In the lab, MoSSe (Janus 2H-type monolayer, P3m1) shows a highest zone-centre phonon of 441 cm⁻¹ (monolayer, 298 K, Raman). PET-OMAD-S+D3(BJ) (machine-learned potential) gives MoSSe (space group P-6m2) (remark: without LO-TO splitting) a maximum zone-center phonon frequency (no LO-TO splitting) of 452 1/cm. PBE+D3(BJ) gives trigonal HfTe$_{2}$ (space group P-3m1, No. 164) (cell parameters taken from PdTe$_{2}$) (remark: without LO-TO splitting) a maximum zone-center phonon frequency (no LO-TO splitting) of 203 1/cm. PBE predicts that tetragonal Li$_{6}$O$_{2}$ClBr (space group P4/mmm, No. 123) (ε_[001] = +1.2%, uniaxial) (remark: without LO-TO splitting) has a maximum zone-center phonon frequency (no LO-TO splitting) of 540 1/cm. PBEsol gives rhombohedral LuScO$_{3}$ (space group R3m, No. 160) ([0001] axis strained by +3%, remaining dimensions unchanged) (remark: without LO-TO splitting) a maximum zone-center phonon frequency (no LO-TO splitting) of 587 1/cm. Experimentally, unstrained CuInO2 (3-layer polytype, R-3m) has a highest zone-centre phonon of 678 cm⁻¹ (powder, Raman). r2SCAN+D3(BJ) gives 2H-CuInO$_{2}$ (under biaxial strain of +3.6% in the (0001) plane) (remark: without LO-TO splitting) a maximum zone-center phonon frequency (no LO-TO splitting) of 724 1/cm. Stillinger-Weber (force field) gives rhombohedral Hg$_{5}$SeTe$_{4}$ (space group R3m, No. 160) (remark: without LO-TO splitting) a maximum zone-center phonon frequency (no LO-TO splitting) of 202 1/cm. PET-OMat-S (machine-learned potential) gives Ag5CuSn6 (space group P-3m1) (remark: without LO-TO splitting) a maximum zone-center phonon frequency (no LO-TO splitting) of 181 1/cm. AIREBO (force field) predicts that an atomically thin sheet of C (uniaxially strained in-plane by +1%, normal to a shortest lattice vector) (remark: without LO-TO splitting) has a maximum zone-center phonon frequency (no LO-TO splitting) of 1788 1/cm. MACE-MPA-0 (machine-learned potential) gives orthorhombic MgHf$_{2}$O$_{5}$ (space group Cmcm, No. 63) (remark: without LO-TO splitting) a maximum zone-center phonon frequency (no LO-TO splitting) of 682 1/cm. PET-OMat-S (machine-learned potential) predicts that Zr2Nb2WC5 (space group R-3m) (remark: without LO-TO splitting) has a maximum zone-center phonon frequency (no LO-TO splitting) of 640 1/cm. SevenNet-l3i5 (machine-learned potential) predicts that rhombohedral NaLiTa$_{2}$O$_{6}$ (space group R3, No. 146) (remark: without LO-TO splitting) has a maximum zone-center phonon frequency (no LO-TO splitting) of 904 1/cm. In the lab, unstrained ZrS2 (P-3m1) shows a highest zone-centre phonon of 335 cm⁻¹ (Raman at room temperature). PBE+D3(BJ) predicts that trigonal ZrS$_{2}$ (space group P-3m1, No. 164) (under biaxial strain of -1% in the (0001) plane) (remark: without LO-TO splitting) has a maximum zone-center phonon frequency (no LO-TO splitting) of 332 1/cm. PET-OMat-S (machine-learned potential) gives orthorhombic Pd$_{2}$GeSi (space group Pmma, No. 51) (remark: without LO-TO splitting) a maximum zone-center phonon frequency (no LO-TO splitting) of 286 1/cm. PBE gives AlB2-type NbB$_{2}$ (space group P6/mmm, No. 191) (remark: without LO-TO splitting) a maximum zone-center phonon frequency (no LO-TO splitting) of 781 1/cm. PET-OMat-S (machine-learned potential) gives cubic K$_{8}$SeS$_{3}$ (space group Pm-3m, No. 221) (remark: without LO-TO splitting) a maximum zone-center phonon frequency (no LO-TO splitting) of 166 1/cm. GFN1-xTB (tight binding) predicts that monoclinic PdNi$_{3}$Si$_{4}$ (space group Pm, No. 6) (remark: doubtful: it relaxed to a cell whose proportions differ from the given one's by over 8%; without LO-TO splitting) has a maximum zone-center phonon frequency (no LO-TO splitting) of 322 1/cm.